DFT results

compound	symmetry	case	functional	remark	computed band gap [eV]	lab value
MgZn2O3	P3m1	(11-20) surface, 8.2 Å film	GGA-PBE	-	1.7	MgZn2O3 (alloy, P63mc): band gap 3.99 eV (film, optical transmission)
Cu2PdSn	P21/m	(010) surface, 8.8 Å film	GGA-PBEsol	-	0.0	-
SnGeS4	P2/m	sheet, 1 layer	HSE06@PBE	-	1.7	-
tungsten disilicide (WSi₂)	-	(0001)-oriented film, ≈9-Å-thick layer	HSE06+D3(BJ)-ATM	-	0.0	-
titanium monosilicide (TiSi)	-	(010)-oriented film, approx. thickness 9 Å, Cu instead of the outermost Si	r²SCAN	-	0.0	-
ordered Cd₀.₅Zn₀.₅Te(110) surface	I-42d, tetragonal	6.7 Å thick film	HSE06@PBE	-	2.3	-
BaCaBi2S4F2	-	sheet	LDA	-	0.8	-
LaSi2NbO8	I-4m2	-	GGA-PBE	-	2.4	-
AlInN₄Sc₂(11-20) surface	R-3m, rhombohedral	6.3 Å thick film	r²SCAN	-	1.0	-
antiperovskite OSnSr₃	-	-	GGA-PBE	-	0.0	-
ordered Hf₀.₅Ti₀.₅O₂	P2₁, monoclinic	-	HSE	-	4.1	Hf0.5Ti0.5O2 (orthorhombic, Pbcn): optical gap 3.42 eV (film, annealed, indirect allowed transition, XPS Hf:Ti 0.38:0.62, optical absorption)
titania (TiO₂)	P3₁21, trigonal	-	revPBE	-	3.4	TiO2 (anatase, I41/amd): band gap 3.2 eV
MgZn3Si4N8	P1	-	HSE	-	4.7	-
ZrGeSi4N8	Pm	-	GGA-PBE	-	2.5	-
Ti3CN2	P-3m1	-	r²SCAN	-	0.0	-
S₃Se₄Sn₄Te	P3m1, trigonal	isolated sheet, layer count 2	r²SCAN	-	0.9	-
BiO₆PbTi₂	R3, rhombohedral	isolated sheet, layer count 2	GGA-PBE	-	0.0	-
AuLi₂Mg₃(10-10) surface	P-3m1, trigonal	4.0 Å thick film	GGA-PBE	-	0.0	-
ordered AlP₀.₅Sb₀.₅	Cm, monoclinic	-	GGA-PBE	-	0.9	-
AlNi₂Sb	Pmn2₁, orthorhombic	-	GGA-PBE	-	0.0	-
SSb₂Te₂	R3m, rhombohedral	-	HSE06@PBE	-	0.6	-
InGaSeTe	R3m	sheet, 1 layer	HSE06@PBE	-	1.1	-
hcp cobalt(0001) surface	-	8.0 Å thick film	LDA (VWN)	-	0.0	bulk Co (P63/mmc): band gap 0 eV (a metal, no gap)
ordered HfS₀.₅Se₁.₅	C2/m, monoclinic	-	HSE06@PBE	-	1.1	HfS0.5Se1.5 (alloy, P-3m1): band gap 1.35 eV (300 K, optical absorption edge)
CoRu3Si8	Pm-3m	-	GGA-PBEsol	-	0.0	-
A-gadolinia(0001) surface	-	5.8 Å thick film	HSE06+D3(BJ)	-	4.8	bulk Gd2O3 (Ia-3): band gap 5.5 eV
InN₄Sc₂Y	I4/mmm, tetragonal	-	HSE	-	1.6	-
NbMoAs2	Imm2	(100) surface, 5.0 Å film	r²SCAN	-	0.0	-
C₅HfN₃Zr₇	Cm, monoclinic	-	r2SCAN+rVV10	-	0.0	-
PdSeTe(001) surface	C2/m, monoclinic	11.5 Å thick film	LDA	-	0.0	-
CoF₄Li(010) surface	P2₁/c, monoclinic	9.6 Å thick film	r²SCAN	not the ground state	0.9	-
BiO₈V₂Y	I-4m2, tetragonal	-	AM05	-	2.8	Bi0.5Y0.5VO4 (alloy, I41/amd): band gap 2.7 eV (diffuse reflectance onset)